DFT results

Task: estimate the r2SCAN+rVV10 result for In2Bi in No. 194.
Answer: shear modulus 11 GPa and Young's modulus 30 GPa

Task: estimate the r2SCAN result for Sc2GeO5 in No. 15.
Answer: density 4.04 g/cm³, energy above competing phases 44 meV/atom and cohesive energy 6.34 eV/atom

Task: estimate the r2SCAN result for TaNb2VTe8 in No. 160.
Answer: density 6.95 g/cm³, energy above competing phases 38 meV/atom, cohesive energy 4.11 eV/atom and states at Fermi level 0.28 per eV per atom

Task: estimate the r2SCAN result for Hf2Ge in No. 140.
Answer: volume 19 Å³/atom

Task: estimate the r2SCAN, Reuss's bound at 300 K result for Nb3Au in Pm-3n.
Answer: Reuss bulk modulus at 300 K by r2SCAN 187.5 GPa

Q: What does r2SCAN give for HfW7 in No. 123?
A: The shear modulus is 128 GPa and the Young's modulus is 335 GPa.

Task: estimate the r2SCAN result for Ba6IrPd2 in No. 58.
Answer: bulk modulus 18 GPa

Q: What does r2SCAN+U give for the (311) surface of Ni4TiGeO8 in F-43m?
A: The surface energy is 1.8 J/m2.

Q: What does HSE06+D3 give for orthorhombic germanium monosulfide in No. 62?
A: The volume is 21 Å³/atom.
In the lab, it shows a volume of 20.48 Å³/atom (diffraction).

Q: What does r2SCAN give for Hf3ZrN in No. 12?
A: The formation energy is -0.8 eV/atom.

Task: estimate the r2SCAN result for NaGeTaO5 in No. 15.
Answer: volume 13 Å³/atom
Measurements on it find a volume of 12.84 Å³/atom (diffraction).

Q: What does r2SCAN, from the optical spectrum give for SrMg4Pd in No. 51?
A: The plasma energy of the free electrons is 4.78 eV.

Q: What does r2SCAN give for YHf3Ir2 in No. 42?
A: The shear modulus is 39 GPa and the Young's modulus is 106 GPa.

Q: What does r2SCAN give for Ba4In2Te2Se5 in No. 127?
A: The net magnetic moment is 0.0 μB/atom.

Task: estimate the r2SCAN result for the (10-11) surface of Ho3CrO6 in R-3.
Answer: surface energy 1.6 J/m2

Q: What does HSE06 give for Ac2MnO5 in No. 62 (temperature: 300) (remark: without scattering by spins)?
A: The lattice thermal conductivity in its best direction at 300 K by the Boltzmann equation in HSE06 is 2.21 W/(m K), the mean lattice thermal conductivity with one isotope of each element at 300 K by the Boltzmann equation in HSE06 is 1.53 W/(m K), the lattice thermal conductivity along a at 300 K by the Boltzmann equation in HSE06 is 1.35 W/(m K), the lattice thermal conductivity along b at 300 K by the Boltzmann equation in HSE06 is 2.21 W/(m K) and the lattice thermal conductivity along c at 300 K by the Boltzmann equation in HSE06 is 1.02 W/(m K).

Task: estimate the a fit to the RPA's screening (on r2SCAN's bands) result for trigonal yttrium oxyfluoride.
Answer: inverse range of the screening 1.46 Å⁻¹

Task: estimate the r2SCAN result for the (101) surface of Zr6Ge2O in P4/mnc.
Answer: work function 3.8 eV

Q: What does HSE06 give for BeB2C2 in Pmmn?
A: The net magnetic moment is 0.0 μB/atom.

Q: What does r2SCAN+rVV10 give for Sr2Mg(BO3)2 in No. 12?
A: The shear modulus is 56 GPa and the Young's modulus is 144 GPa.

Task: estimate the r2SCAN result for the (110) surface of Sr2As2O7 in C2/m.
Answer: surface energy 0.6 J/m2

Q: What does HSE06 give for GeSiO4 in No. 82?
A: The highest vibration at Γ, without the longitudinal shift, in HSE06 is 1054 cm⁻¹, the strength of the strongest infrared line in HSE06 is 2050 km/mol per formula unit, the strength per volume of all the infrared lines in HSE06 is 45.29 km/mol per Å³, the share of the strongest infrared line in the strength of all, in HSE06 is 48 % and the frequency of the strongest infrared line in HSE06 is 1007 cm⁻¹.

Q: What does the Boltzmann equation for a metal (r2SCAN, scaled by Ziman's formula, with PBEsol's spin-orbit correction) give for Sc5OsZn4 in No. 166 (spin-orbit: if heavy)?
A: The phonon-limited resistivity at 77 K by Ziman's formula in r2SCAN, with any correction for spin-orbit coupling is 4.70 μΩ cm.

Task: estimate the r2SCAN result for the (021) surface of VNi2P3 in Pnma (no spin).
Answer: surface energy 1.1 J/m2